Calculated properties

LDA gives ordered AlSe0.5S0.5 in R3m, no. 160 a calculated band gap of 1.1 eV.
GGA-PBE gives MoVSe4 in Cmmm, no. 65 a magnetic moment of 0.1 μB per atom.
PET-OMat-S (machine-learned potential) predicts that a nanosheet of GeSe (remark: without LO-TO splitting) has a highest zone-center phonon of 232 cm⁻¹.
r²SCAN+D3(BJ)+SOC gives C15 TaV2 a volume of 15 Å³ per atom. In the lab, TaV2 (Fd-3m) shows a volume of 15.29 Å³/atom (diffraction).
GGA-PBE gives ZrRuC in P-62m (-2.4% biaxial strain in the (11-20) plane) a strain normal to the (11-20) plane of 2.250 %.
rSCAN predicts that Rb2Au2Zr2PN3 in Fmm2 has a calculated smallest direct gap of 0.741 eV.
r²SCAN predicts that Mo5Ag2 in Fmmm, no. 69 ((001)-plane biaxial strain: -2.25%, cell clamped out of plane) has a density of states within about 0.2 eV of the Fermi level of 0.635 states/eV per atom, an energy relative to the unstrained cell of 29.87 meV/atom and a mean in-plane stress, positive in tension of -13.74 GPa.
RPBE gives a nanosheet of ZrNBr (biaxially strained in plane by -2%) a hole mass (harmonic mean over directions) of 1.941 m_e, an energy relative to the unstrained cell of 10.80 meV/atom and a mean in-plane stress, positive in tension of -4.426 N/m.
MACE-MPA-0 (machine-learned potential) gives CuGeAs in F-43m a lowest optical phonon at the zone centre (negative if imaginary) of 73.08 cm⁻¹.
rev-vdW-DF2 predicts that Zr3Pb3C4Ge2 in P3m1 has a formation energy of 0.5 eV per atom.
PBE+D3(BJ) gives Al2AsN in P4/mmm, no. 123 ([100] axis strained by -4.5%, remaining dimensions unchanged) a density of states within about 0.2 eV of the Fermi level of 0.137 states/eV per atom, an energy relative to the unstrained cell of 21.55 meV/atom and a uniaxial stress, positive in tension of -12.54 GPa.
GGA-PBE predicts that double perovskite MgLa2TiO6 (+1.5% equibiaxial strain in (001)) has an energy relative to the unstrained cell of 4.149 meV/atom and a mean in-plane stress, positive in tension of 3.725 GPa.
r²SCAN gives HfZrMo2O8 in C222, no. 21 (remark: doubtful: it includes the strain energy of another functional's geometry) a formation energy of -2.8 eV per atom.
HSE03 predicts that TiSn2SSe5 in P3m1 (-1.5% uniaxial strain along [11-20]) has a calculated band gap of 0.4 eV.
GGA-PBEsol gives ordered Mg0.4Zn0.6O in R3m, no. 160 a formation energy of -2.0 eV per atom.
r²SCAN gives InAlS3 in R-3, no. 148 a volume of 20 Å³ per atom.
MACE-MPA-0 (machine-learned potential) predicts that BaPb2Ti3O9 in Cmmm, no. 65 has a formation energy of -2.7 eV per atom.
GGA-PBEsol gives a nanosheet of GaSe (biaxially strained in plane by +1%) an ionization energy of 5.8 eV.
GGA-PBEsol gives SnGeSi6O16 in C2, no. 5 a volume of 15 Å³ per atom.
r²SCAN gives w-BN in P63mc a density of 3.495 g/cm³, a mean distance to the nearest neighbour of 1.561 Å, a lattice constant a of 2.544 Å, a lattice constant c of 4.208 Å and a mean distance from the B site to its 4 nearest neighbours of 1.565 Å. In the lab, BN (P63mc) shows a density of 3.48 g/cm³ (wurtzite, 300 K) and a = 2.55, c = 4.213 Å (w-BN, 298 K, X-ray structural analysis).
PET-OMat-S (machine-learned potential) predicts that HfVO4 in P2_1/c, no. 14 has a shear modulus (Hill average) of 99.89 GPa, a Young's modulus (Hill average) of 258.8 GPa, a Poisson's ratio (Hill average) of 0.295, a longitudinal speed of sound in a polycrystal of 6.980 km/s, a transverse speed of sound in a polycrystal of 3.760 km/s and an elastic Debye temperature of 553.8 K.
r²SCAN gives Pt3Cu3Al2 in R-3m, no. 166 a volume of 14 Å³ per atom.
GGA-PBEsol predicts that Ga3AsSb2 in Imm2, no. 44 (keeping the In3AsSb2 lattice) has a bulk modulus of 18 GPa.
r²SCAN predicts that CsBiO2 in C2/c, no. 15 has a volume of 25 Å³ per atom.
GGA-PBEsol predicts that InBNP in R3m (remark: without LO-TO splitting) has a highest zone-center phonon of 953 cm⁻¹.
GFN1-xTB (tight binding) gives PbSi2N4 in I-42d, no. 122 an electron effective mass of 0.56 electron masses.
PET-OMat-S (machine-learned potential) gives AuCu5Sn6 in P-3m1 a shear modulus (Hill average) of 28.02 GPa, a Young's modulus (Hill average) of 74.45 GPa, an elastic constant C11 of 104.2 GPa, an elastic constant C12 of 62.69 GPa, an elastic constant C13 of 51.43 GPa and an elastic constant C33 of 111.5 GPa.
GGA-PBE predicts that Co4SnP8 in I41/a has a lattice constant a of 12.47 Å and a lattice constant c of 5.136 Å.
GGA-PBEsol predicts that KRuO4 in I4_1/a, no. 88 (+3% equibiaxial strain in (110)) has a magnetic moment of 0.2 μB per atom.
r²SCAN gives defect chalcopyrite ZnGa2Se4 in I-4 (-1% biaxial strain in the (001) plane) a hole mass (harmonic mean over directions) of 0.332 m_e, an energy relative to the unstrained cell of 1.175 meV/atom and a mean in-plane stress, positive in tension of -0.674 GPa.
PET-OMat-S (machine-learned potential) predicts that MgMnTi2O6 in R3, no. 146 has a volume of 11 Å³ per atom.
GGA-PBEsol predicts that rock-salt BaSe in Fm-3m (+1.2% uniaxial strain along [111]) has a lowest optical phonon at the zone centre (negative if imaginary) of 105.3 cm⁻¹, a mean electronic relative permittivity of 5.481, a long-wavelength refractive index (mean over directions) of 2.341 and a birefringence (extraordinary less ordinary index) of 0.007. As measured, unstrained BaSe (cubic, Fm-3m) has a refractive index of 2.268 (at 589 nm, 298 K). As measured, unstrained BaSe (rock-salt, Fm-3m) has an electronic permittivity of 4.97.